Simulation summary

In experiments on SnS (Pnma), the band gap is 1.16 eV (orthorhombic (GeS-type, Pnma), single crystal, 20 K, x-polarised optical absorption). Within dielectric-dependent hybrid r²SCAN, tin monosulfide (space group Pnma) is found to have a calculated band-gap energy with spin-orbit effects included of 1.31 eV.